{"compound": "LiCuO", "space_group": "I4/mmm", "system": "+3.38% shear strain between [110] and [001]", "method": "rigid-ion Morse (force field)", "E(ε) − E(0) [meV atom⁻¹]": -0.162, "shear stress [GPa]": -0.127}
{"compound": "La3Ta2N3O4", "space_group": "I-4m2", "method": "PW91", "DOS within ~0.4 eV of EF [states/eV per atom]": 0.271}
{"compound": "CuAg", "space_group": "Pm-3m", "method": "optB88-vdW", "second-order elastic constant C44 [GPa]": 68.34, "isotropic Poisson ratio (VRH)": 0.401}
{"compound": "Pb2CdAs2", "space_group": "Cmc21", "system": "+4.5% [100]/[001] shear strain", "method": "rev-vdW-DF2", "conduction-band effective mass [m0]": 0.35}
{"compound": "ordered Ga0.6Al0.4As0.2Sb0.8", "space_group": "Cm", "system": "-2% (001) biaxial strain", "method": "MACE-MPA-0+D3(BJ) (machine-learned potential)", "cell volume per atom [Å3/atom]": 26.9}
{"compound": "ordered InP0.5As0.25Sb0.25", "space_group": "P-42m", "method": "GGA-PBE", "remark": "doubtful", "second-order elastic constant C44 [GPa]": 30.79, "isotropic Poisson ratio (VRH)": 0.309, "estimated Vickers hardness (empirical correlation) [GPa]": 3.253, "polycrystalline longitudinal sound velocity [km/s]": 3.935, "aggregate shear-wave velocity VS [km/s]": 2.069, "ΘD (elastic) [K]": 222.7}
{"compound": "In3Na5O4", "space_group": "I4/mmm", "method": "PBE+D4", "DOS within ~0.4 eV of EF [states/eV per atom]": 0.356}
{"compound": "WSTe", "system": "two-dimensional (2D) nanosheet", "method": "GGA-PBE", "remark": "doubtful", "CBM depth below vacuum [eV]": 3.62}
{"compound": "rhombohedral aluminium trifluoride", "method": "GGA-PBE", "remark": "doubtful", "unit-cell edge length a [Å]": 5.085, "experiment": "a = 4.92 Å (hexagonal)"}
{"compound": "SrTiO3", "space_group": "Amm2", "system": "+1.6% uniaxial strain along [100]", "method": "PET-MAD-S 1.6 (machine-learned potential)", "E(ε) − E(0) [meV atom⁻¹]": 2.451, "uniaxial normal stress (compression negative) [GPa]": 4.079}
{"compound": "PdAu4Cu3Sn4", "space_group": "C2/m", "system": "at 1.5 GPa", "method": "LDA", "DOS within ~0.4 eV of EF [states/eV per atom]": 0.313}
{"compound": "rutile GeO2", "space_group": "P42/mnm", "method": "MACE-MPA-0 (machine-learned potential)", "Hill shear modulus [GPa]": 129.6, "isotropic Young's modulus in the Voigt–Reuss–Hill (VRH) scheme [GPa]": 320.9, "second-order elastic constant C11 [GPa]": 275.3, "second-order elastic constant C12 [GPa]": 139.3, "second-order elastic constant C13 [GPa]": 146.5, "second-order elastic constant C33 [GPa]": 474.8, "experiment": "shear modulus 150.8 GPa (rutile structure, 298 K, isotropic average), Young's modulus 378 GPa (tetragonal), C11 337.2 GPa (rutile structure, 298 K), C12 188.2 GPa (single crystal, ultrasonics), C13 187.4 GPa (single crystal, ultrasonics), C33 599.4 GPa (rutile structure, 298 K)"}
{"compound": "NbW2", "space_group": "Fmmm", "method": "GGA-PBEsol", "cell volume per atom [Å3/atom]": 16.2}
{"compound": "Cu", "space_group": "Fm-3m", "method": "EAM (force field)", "cell volume per atom [Å3/atom]": 11.8, "experiment": "volume 11.81 Å³/atom (diffraction)"}
{"compound": "demicheleite-(Br) (bismuth thiobromide)", "space_group": "Pnma", "method": "PBE+D3(BJ)", "remark": "doubtful", "hole conductivity effective mass (directional harmonic mean) [m0]": 0.853}
{"compound": "PbP", "system": "two-dimensional (2D) nanosheet", "method": "PBE0@PBE", "calculated minimum direct band gap [eV]": 1.587}
{"compound": "perovskite MgCNi3", "method": "vdW-DF2", "cell volume per atom [Å3/atom]": 11.9}
{"compound": "HfZr2Ni3Al3", "space_group": "Amm2", "method": "GGA-PBEsol", "calculated band gap [eV]": 0.00}
{"compound": "BiCl3 (bismuth(III) chloride)", "system": "two-dimensional (2D) nanosheet, uniaxial strain of -0.8% in the sheet plane, transverse to the shortest primitive vector", "method": "HSE", "E_vac − E_VBM [eV]": 8.54}
{"compound": "NbWS2Se2", "system": "two-dimensional (2D) nanosheet", "method": "MS2", "remark": "doubtful", "E_vac − EF [eV]": 5.52}
{"compound": "KNbS3", "space_group": "R3m", "method": "SCAN", "calculated band gap [eV]": 0.65}
{"compound": "Y3Sc2GaN6", "space_group": "Cm", "method": "GGA-PBEsol", "cell volume per atom [Å3/atom]": 12.6}
{"compound": "Ba3Mn2O7", "space_group": "I4/mmm", "method": "PBE+U", "cell volume per atom [Å3/atom]": 14.3}
{"compound": "Hf2TaSe6", "space_group": "P-3m1", "method": "GGA-PBEsol", "remark": "doubtful: it includes the strain energy of another functional's geometry", "E_form [eV per atom]": -1.13}
{"compound": "Fe3Co4Ni2Ga3", "space_group": "P-3m1", "method": "PET-OMat-S (machine-learned potential)", "bulk modulus B [GPa]": 176}
{"compound": "Bi2SbGaTe6", "space_group": "Cm", "system": "+1.5% (100) biaxial strain", "method": "rev-vdW-DF2", "unit-cell edge length a [Å]": 20.13, "cell parameter along the b axis [Å]": 4.351, "unit-cell edge length c [Å]": 7.602, "ρ_calc [g cm⁻³]": 6.936, "avg. NN distance rNN [Å]": 2.975, "minimum distance from Sb to its nearest neighbors [Å]": 2.986}
{"compound": "ReO3-type tungstia", "method": "WC", "remark": "without LO-TO splitting", "ω_max(Γ) [1/cm]": 596}
{"compound": "ScNbO4", "space_group": "P-4m2", "method": "r²SCAN", "E_form [eV per atom]": -3.27}
{"compound": "AgGaSSe", "space_group": "Cc", "method": "PET-OMat-S (machine-learned potential)", "cell volume per atom [Å3/atom]": 23.8}
{"compound": "ordered NaTa0.5Nb0.5O3", "space_group": "R-3", "method": "MACE-MPA-0 (machine-learned potential)", "Hill shear modulus [GPa]": 52.26, "isotropic Young's modulus in the Voigt–Reuss–Hill (VRH) scheme [GPa]": 138.7, "second-order elastic constant C11 [GPa]": 252.2, "second-order elastic constant C12 [GPa]": 68.09, "second-order elastic constant C13 [GPa]": 81.50, "second-order elastic constant C33 [GPa]": 236.3}
{"compound": "CrNO4", "space_group": "Cmcm", "method": "HSEsol", "maximum spin magnetic moment on a single atom [Bohr magnetons]": 1.590}
{"compound": "Cd5ZnP2BiAs", "space_group": "Amm2", "method": "PBE+D4", "DOS within ~0.2 eV of EF [states/eV per atom]": 0.094}